{"compound": "silicon tetrabromide (SiBr4)", "space_group": "I-42m", "system": "4 GPa", "method": "r2SCAN+rVV10", "V/N [A^3/atom]": 26.3, "experimental value": "SiBr4 (P21/c) at ambient pressure: volume 33.91 Å³/atom (147 K, diffraction)"}
{"compound": "LiTiPtAl", "space_group": "F-43m", "method": "LDA", "V/N [A^3/atom]": 13.7}
{"compound": "V2CrCo6Al3", "space_group": "Immm", "method": "PET-OMat-S (machine-learned potential)", "V/N [A^3/atom]": 11.8}
{"compound": "AuAl", "space_group": "P4/nmm", "method": "GAM", "remark": "doubtful: it relaxed to a cell whose proportions differ from the given one's by over 8%", "V/N [A^3/atom]": 16.7}
{"compound": "V4Nb3", "space_group": "I4/mmm", "method": "GGA-PBEsol", "V/N [A^3/atom]": 15.0}
{"compound": "hexagonal tantalum disilicide", "method": "HSE06", "V/N [A^3/atom]": 14.4, "experimental value": "volume 14.47 Å³/atom (diffraction)"}
{"compound": "solid hydrogen peroxide (HO)", "system": "(110)-plane biaxial strain: +1.6%", "method": "r2SCAN+D3(BJ)", "V/N [A^3/atom]": 7.6, "experimental value": "unstrained HO (P41212): volume 8.24 Å³/atom (diffraction)"}
{"compound": "MnFePt4Ni4", "space_group": "P2/m", "method": "GGA-PBEsol", "remark": "not the ground state", "V/N [A^3/atom]": 12.9}
{"compound": "GeSi3C3Sn", "space_group": "R3m", "method": "LDA", "V/N [A^3/atom]": 13.8}
{"compound": "Ta2Si", "space_group": "P-3m1", "system": "-3% biaxial strain in the (10-10) plane", "method": "HISS", "V/N [A^3/atom]": 17.1}
{"compound": "In3Ga3Sb5P", "space_group": "Cm", "method": "GGA-PBEsol", "V/N [A^3/atom]": 29.8}
{"compound": "Na2CdGeS4", "space_group": "I-42m", "method": "GGA-PBEsol", "V/N [A^3/atom]": 20.7}
{"compound": "La2Rh4NiPtB2", "space_group": "I4/mmm", "method": "r²SCAN", "V/N [A^3/atom]": 15.3}
{"compound": "GaAl3PAs3", "space_group": "Cm", "method": "LDA", "V/N [A^3/atom]": 22.0}
{"compound": "SrNbNiAs2", "space_group": "I-4m2", "method": "SCAN+rVV10", "V/N [A^3/atom]": 20.4}
{"compound": "CaMg3La2", "space_group": "P4/mmm", "method": "r2SCAN+SOC", "V/N [A^3/atom]": 31.6}
{"compound": "BaSr3N4Cl2", "space_group": "P1", "method": "GGA-PBEsol", "V/N [A^3/atom]": 20.1}
{"compound": "Ga4N3As", "space_group": "P3m1", "method": "r²SCAN", "V/N [A^3/atom]": 13.8}
{"compound": "Sc2ZrIn", "space_group": "P4/mmm", "system": "(001)-plane biaxial strain: -2%", "method": "HSE06", "V/N [A^3/atom]": 22.9}
{"compound": "MnP-type platinum monogermanide", "system": "(001)-plane biaxial strain: +3%", "method": "HSE06", "V/N [A^3/atom]": 16.7, "experimental value": "unstrained PtGe (Pnma): volume 16.14 Å³/atom (diffraction)"}
{"compound": "In2AgZn", "space_group": "Pm", "method": "LDA", "V/N [A^3/atom]": 19.6}
{"compound": "VNiSi", "space_group": "Imma", "method": "HSE06", "V/N [A^3/atom]": 11.5}
{"compound": "Rb2NaIrCl6", "space_group": "I4/m", "method": "GGA-PBEsol", "V/N [A^3/atom]": 25.6}
{"compound": "In3GaO6", "space_group": "R3", "method": "r²SCAN", "V/N [A^3/atom]": 11.9}
{"compound": "IrPdCuGa", "space_group": "F-43m", "system": "+1% biaxial strain in the (001) plane", "method": "r²SCAN", "V/N [A^3/atom]": 13.5}
{"compound": "Be2Sn2P3As", "space_group": "C2", "system": "-1.2% biaxial strain in the (001) plane", "method": "r²SCAN", "V/N [A^3/atom]": 20.1}
{"compound": "In2Al2NSb3", "space_group": "Pmm2", "method": "GGA-PBEsol", "V/N [A^3/atom]": 25.5}
{"compound": "Mg2SiGeSe6", "space_group": "R3", "method": "vdW-DF-cx", "V/N [A^3/atom]": 22.5}
{"compound": "Cd3ZnS2Se2", "space_group": "P3m1", "method": "PET-OMat-S (machine-learned potential)", "V/N [A^3/atom]": 26.4}
{"compound": "Ag2ZnPbS4", "space_group": "I-4", "method": "SevenNet-0 (machine-learned potential)", "V/N [A^3/atom]": 24.4}
{"compound": "Ca3Mg", "space_group": "Pm-3m", "method": "r2SCAN+SOC", "V/N [A^3/atom]": 36.9}
{"compound": "CaPd7", "space_group": "Fm-3m", "method": "SG4", "V/N [A^3/atom]": 15.4}